Computed values

## Sb4Se3 (R-3m), uniaxial strain ∥ [1-100]: +2%, transverse dimensions constant
optPBE-vdW results
lowest optical phonon frequency at Γ (imaginary shown as negative): 21.76 cm-1

## titanium iridium rhodium antimonide Ti4Ir3RhSb4 (P-43m)
PBEsol results
bulk elastic modulus: 169 GPa

## lithium titanium rhodium silicide LiTiRhSi (F-43m)
PET-OMAD-S+D3(BJ) (machine-learned potential) results
remark: without LO-TO splitting
maximum zone-center phonon frequency (no LO-TO splitting): 479 cm-1

## hafnium telluride HfTe2 (P63mc), (0001) in-plane biaxial strain of -2%
r²SCAN+rVV10 results
unit-cell parameter a: 3.892 Å
unit-cell parameter c: 13.90 Å
theoretical density: 7.900 g/cc
mean NN distance: 2.867 Å
shortest Hf–neighbor distance in the first coordination shell: 2.865 Å
longest Hf–neighbour distance in the first coordination sphere: 2.870 Å

## BaCaNi2Ru2Ge4 (C222)
r²SCAN+rVV10 results
volume per atom: 18.5 Å^3/atom

## MgCdHg2Se4 (I-42m), -0.8% uniaxial strain along [100]
PET-OMAD-S+D3(BJ) (machine-learned potential) results
lowest optical phonon frequency at Γ (imaginary shown as negative): 13.86 cm-1

## Be3Zn2Se2Te3 (R3m)
TM results
m_h* (harmonic average over directions): 0.348 m_0

## Hf2RuRh intermetallic (P4/mmm)
PET-OMat-S (machine-learned potential) results
second-order elastic constant C44: 63.32 GPa
Poisson's ratio from the Hill-averaged bulk and shear moduli: 0.365
polycrystalline longitudinal sound velocity: 4.350 km/s
transverse wave speed c_T in a polycrystalline solid: 2.007 km/s
Debye temperature Θ_D from the average sound velocity: 260.8 K

## Cs4Mg2Pb2As3P (Fmm2)
r2SCAN results
remark: without LO-TO splitting
maximum zone-center phonon frequency (no LO-TO splitting): 223 cm-1

## magnesium copper phosphide MgCuP (P63mc)
LDA results
formation energy per atom: -0.44 eV/atom

## EuAgSeF (P4/nmm), +2% strain applied along the [110] axis
r2SCAN results
calculated energy gap: 0.00 eV
experimental value: unstrained EuAgSeF (P4/nmm): band gap 2.11 eV (powder, diffuse reflectance spectroscopy)

## RbGaAsH (P3m1)
WC results
volume per atom: 22.5 Å^3/atom

## ZnIn2GeN4 (I-42m)
HSE06 results
calculated direct band gap: 1.575 eV

## gallium aluminum antimonide GaAl4Sb5 (I-4m2)
TASK results
m_h* (harmonic average over directions): 0.200 m_0

## CoPdAu2In intermetallic (P3m1)
r2SCAN results
remark: not the ground state
DOS within ~0.2 eV of E_F: 0.477 states/eV per atom
spin polarization P close to the Fermi level: -27.87 %
largest local spin magnetic moment μ_spin: 2.125 μ_B

## lithium niobium oxide LiNbO2 (P63/mmc), (10-10) in-plane biaxial strain of +2%
r²SCAN+D3(BJ)-ATM results
calculated energy gap: 1.65 eV